{"compound": "vanadium pentoxide (V2O5)", "space_group": "P-1", "system": "(100) biaxial strain, ε = +3%", "experiment": "unstrained V2O5 (Pmmn): volume = 12.91 Å³/atom (diffraction)", "method": "PBE+D3(BJ)", "volume [Å³/atom]": 13.3}
{"compound": "fluorite-type CoSi2", "space_group": "Fm-3m", "system": "-2% biaxial strain in the (001) plane", "experiment": "unstrained CoSi2 (Fm-3m): volume = 12.87 Å³/atom (diffraction)", "method": "PW91", "volume [Å³/atom]": 12.8}
{"compound": "SnSiO4", "space_group": "I41md", "system": "-1.2% biaxial strain in the (001) plane", "method": "MACE-MPA-0 (machine-learned potential)", "volume [Å³/atom]": 10.1}
{"compound": "Al3B5N8", "space_group": "Imm2", "system": "under 1.5 GPa pressure", "method": "rev-vdW-DF2", "volume [Å³/atom]": 9.8}
{"compound": "wurtzite indium antimonide", "experiment": "InSb (F-43m): volume = 33.98 Å³/atom (diffraction)", "method": "DFT-PBE", "volume [Å³/atom]": 36.1}
{"compound": "Pt2PdSi", "space_group": "Pmc21", "method": "PET-OMAD-S (machine-learned potential)", "remark": "doubtful: the cell's symmetry or starting geometry may have kept it from a lower structure", "volume [Å³/atom]": 14.6}
{"compound": "tantalum tungsten carbide (Ta5WC6)", "space_group": "Cmmm", "system": "uniaxially strained by -1.5% along [001]", "method": "DFT-PBE", "volume [Å³/atom]": 11.0}
{"compound": "GaAlTe3", "space_group": "C2/m", "method": "DFT-PBEsol", "volume [Å³/atom]": 28.2}
{"compound": "B5P3Sb2", "space_group": "R3m", "method": "DFT-PBEsol", "volume [Å³/atom]": 14.0}
{"compound": "silver tin antimonide (Ag12Sn3Sb)", "space_group": "Pmm2", "system": "uniaxially strained by -4.5% along [100]", "method": "DFT-PBEsol", "volume [Å³/atom]": 18.1}
{"compound": "LaNi2Sn2 intermetallic", "space_group": "I4/mmm", "system": "under 2 GPa pressure", "method": "DFT-PBEsol", "volume [Å³/atom]": 19.9}
{"compound": "SrMg", "space_group": "Pm-3m", "method": "r²SCAN+D4", "volume [Å³/atom]": 36.6}